Simulation summary

Within r2SCAN, In2Li2RbCs3F12 (space group R3m, No. 160) is found to have a crystallographic density Dx of 4.803 g cm⁻³, a mean nearest-neighbour distance of 2.240 Å, a unit-cell edge length a of 6.163 Å, a unit-cell parameter c of 30.13 Å and an avg. NN distance at the F site (2 neighbors) of 2.131 Å. Within PBE+D3(BJ), 3R-NbS2 (space group R3m) is found to have a crystallographic density Dx of 4.705 g cm⁻³, a mean nearest-neighbour distance of 2.464 Å, a unit-cell edge length a of 3.299 Å, a unit-cell parameter c of 17.64 Å and an avg. NN distance at the Nb site (6 neighbors) of 2.466 Å. Experiment gives it a density of 4.4 g/cm³ (rhombohedral, 298 K) and a = 3.33, c = 17.81 Å (3R). Within PBEsol, V2Co (space group Fm-3m, No. 225) is found to have a crystallographic density Dx of 6.503 g cm⁻³, a mean nearest-neighbour distance of 2.371 Å, a unit-cell edge length a of 5.477 Å and an avg. NN distance at the V site (4 neighbors) of 2.371 Å. Within PBEsol, Mg2SrF6 (space group P-3m1, No. 164) is found to have a crystallographic density Dx of 3.846 g cm⁻³, a mean nearest-neighbour distance of 2.112 Å, a unit-cell edge length a of 3.776 Å, a unit-cell parameter c of 8.750 Å and an avg. NN distance at the Mg site (8 neighbors) of 2.205 Å. Within LDA, Na2Te (space group Fm-3m) is found to have a crystallographic density Dx of 3.197 g cm⁻³, a mean nearest-neighbour distance of 3.082 Å, a unit-cell edge length a of 7.118 Å and an avg. NN distance at the Na site (4 neighbors) of 3.082 Å. In experiments on it, the density is 2.9 g/cm³ and a = 7.33 Å (CaF2 type). Pd4GeSi3 (space group P21, No. 4) was studied in r2SCAN, where its crystallographic density Dx equals 7.994 g cm⁻³, its mean nearest-neighbour distance equals 2.448 Å, its unit-cell edge length a equals 5.671 Å, its unit cell dimension b equals 6.244 Å, its unit-cell parameter c equals 6.836 Å and its angle between the a and c axes of the conventional cell equals 90.01 deg. Within PBEsol, NiCo2CrB4 (space group Pm, No. 6) is found to have a crystallographic density Dx of 7.245 g cm⁻³, a mean nearest-neighbour distance of 1.955 Å, a unit-cell edge length a of 3.980 Å, a unit cell dimension b of 2.979 Å, a unit-cell parameter c of 5.255 Å and an angle between the a and c axes of the conventional cell of 91.49 deg. Within PBEsol, L12 PtFe3 (space group Pm-3m, No. 221) (+2% uniaxial strain along [001]) is found to have a crystallographic density Dx of 12.15 g cm⁻³, a mean nearest-neighbour distance of 2.574 Å, a distance from platinum to the closest atom in its first coordination shell of 2.574 Å, a distance from Pt to its farthest first-shell neighbor of 2.609 Å and a mean strain normal to the load axis of -0.727 %. Within PBE, Ga2AlIn3P6 (space group P31m, No. 157) is found to have a crystallographic density Dx of 4.090 g cm⁻³, a mean nearest-neighbour distance of 2.433 Å, a unit-cell edge length a of 6.998 Å, a unit-cell parameter c of 6.669 Å and an average distance from the P site to the atoms in its nearest-neighbour shell of 2.479 Å. Within PBEsol, MoZnBa2O6 (space group Fm-3m, No. 225) is found to have a crystallographic density Dx of 6.736 g cm⁻³, a mean nearest-neighbour distance of 2.127 Å, a unit-cell edge length a of 8.065 Å and an avg. NN distance at the Ba site (12 neighbors) of 2.853 Å. Experiment gives it a = 8.103 Å. NiCoPtSi6 (space group I4mm, No. 107) was studied in PBE, where its crystallographic density Dx equals 6.315 g cm⁻³, its mean nearest-neighbour distance equals 2.352 Å, its unit-cell edge length a equals 3.851 Å, its unit-cell parameter c equals 17.07 Å and its avg. NN distance at the Pt site (8 neighbors) equals 2.501 Å. Within PBEsol, Hg4Te2SeS (space group Cm, No. 8) is found to have a crystallographic density Dx of 7.176 g cm⁻³, a mean nearest-neighbour distance of 2.498 Å, a unit-cell edge length a of 12.47 Å, a unit cell dimension b of 7.134 Å, a unit-cell parameter c of 6.985 Å and an angle between the a and c axes of the conventional cell of 119.5 deg. Within PBE, IrWO5 (space group Amm2) is found to have a crystallographic density Dx of 8.091 g cm⁻³, a mean nearest-neighbour distance of 1.906 Å, a unit-cell edge length a of 3.794 Å, a unit cell dimension b of 3.958 Å, a unit-cell parameter c of 12.46 Å and an avg. NN distance at the Ir site (6 neighbors) of 1.981 Å. lithium indate (space group P41212, No. 92) was studied in PBEsol, where its crystallographic density Dx equals 4.739 g cm⁻³, its mean nearest-neighbour distance equals 1.968 Å, its unit-cell edge length a equals 5.705 Å, its unit-cell parameter c equals 6.621 Å and its avg. NN distance at the In site (4 neighbors) equals 2.064 Å. C15 Pt2Na was studied in PBE, where its crystallographic density Dx equals 12.62 g cm⁻³, its mean nearest-neighbour distance equals 2.833 Å, its unit-cell edge length a equals 7.576 Å and its avg. NN distance at the Na site (16 neighbors) equals 3.176 Å. Experiment gives it a = 7.482 Å (diffraction). Within PBE, GaScN2 (space group P3m1, No. 156) is found to have a crystallographic density Dx of 5.556 g cm⁻³, a mean nearest-neighbour distance of 2.190 Å, a unit-cell edge length a of 3.133 Å, a unit-cell parameter c of 15.05 Å and an avg. NN distance at the Ga site (6 neighbors) of 2.175 Å.